Computed values

According to r2SCAN meta-GGA, Y2LuAlO (space group P4/mmm) has a DOS within ~0.4 eV of EF of 0.564 states/eV per atom and a maximum phonon frequency at Γ (simulation cell) of 418.8 cm^-1.
At the PET-OMAD-S (machine-learned potential) level, Zr2TaNbO8F2 (space group P2) (+0.75% biaxial strain in the (001) plane) shows a volume of 13.3 Å³/atom.
According to r2SCAN meta-GGA, As₂Mg (space group I4₁22) (constrained to the CdAs₂ lattice) has a mean nearest-neighbor separation of 2.550 Å and an average distance from the Mg site to its 4 nearest neighbors of 2.720 Å.
According to mBEEF, Ti2Rh2Co3Ni (space group Fmmm) (+1.2% uniaxial strain along [001]) has a DOS within ~0.2 eV of EF of 0.744 states/eV per atom.
According to GGA-PBEsol, O₄PtTi (space group I4₁md) has a bulk modulus B of 243 GPa.
At the rMS-RPBEl level, AlO₆Sr₂Zr (space group Fm3̄m) shows a volume of 12.9 Å³/atom.
According to r2SCAN meta-GGA, K₂SSe (space group P6₃mc) (+4.5% equibiaxial strain in (0001), other strain components zero) has a strain energy per atom of 19.92 meV/atom and an average in-plane stress (tensile positive) of 1.981 GPa.
At the DFT-LDA level, SrCO3 (space group R3m) (+0.75% uniaxial strain along [0001]) shows a strain energy per atom of 0.004 meV/atom and an axial stress under uniaxial loading (tensile positive) of 0.309 GPa.
According to GGA-PBEsol, CGeSi₂ (space group P4̄m2) (ε_[100] = -1.5%, uniaxial) has a lowest optical-branch frequency at the BZ center (negative for an imaginary mode) of 72.60 cm^-1.
According to DFT-LDA, Rh₅Ti (space group Cmmm) (under 5 GPa) has a DOS within ~0.2 eV of EF of 1.016 states/eV per atom.
In experiments on GaN (P63mc) at ambient pressure, the volume is 11.52 Å³/atom (diffraction). According to DFT-LDA, zinc blende GaN (space group F4̄3m) (under 8 GPa) has a volume of 10.7 Å³/atom.
At the GGA-PBEsol level, In6Si5 (space group R-3c) (remark: without LO-TO splitting) shows a highest optical phonon frequency at Γ of 405 cm^-1.
According to MACE-MPA-0+D3(BJ) (machine-learned potential), HS₂Sb (space group C2/m) (remark: without LO-TO splitting) has a highest optical phonon frequency at Γ of 2429 cm^-1.
At the DFT-LDA level, Au₂SbSn (space group R3̄m) shows a volume of 22.0 Å³/atom.
According to DFT-LDA, Ga₂LaNi₂Sc (space group P3̄m1) has an enthalpy of formation of -0.63 eV atom⁻¹.
At the SCAN+rVV10 level, Nb₂V (space group I4/mmm) shows a volume of 16.2 Å³/atom.
According to PET-OMat-S (machine-learned potential), C₂Sc₃ (space group R3̄c) has a Debye temperature from elastic constants of 562.1 K.
At the PET-OMat-S (machine-learned potential) level, IrPTe (space group P2₁3) shows an enthalpy of formation of -0.52 eV atom⁻¹.
At the r2SCAN meta-GGA level, AgCd₂Sc (space group Fm3̄m) (+1.6% equibiaxial strain in (111), other strain components zero) shows a DOS within ~0.2 eV of EF of 0.445 states/eV per atom, an average vF of 5.812 10⁵ m/s, a strain energy per atom of 5.827 meV/atom and an average in-plane stress (tensile positive) of 2.865 GPa.
At the GGA-PBEsol level, B₂Ba₂CaO₆ (space group R3̄m) shows an electron effective mass m* of 0.50 mₑ.
According to vdW-DF3-opt1, Au₂CuNiTi₂Zn₂ (space group P4̄m2) has a DOS within ~0.2 eV of EF of 0.667 states/eV per atom.
At the SevenNet-l3i5 (machine-learned potential) level, CHfN₃Ti₃ (space group P4/mmm) shows a volume of 10.4 Å³/atom.
According to r2SCAN+D4, CdK₂SiTe₄ (space group I4̄2m) (sheared by +1.2% between the [110] and [001] axes) has an average high-frequency dielectric constant of 6.025 and a polarization-averaged long-wavelength refractive index of 2.455.
At the HSE06 hybrid DFT level, GeN₂Sn (space group P6₃/mmc) shows a volume of 13.4 Å³/atom.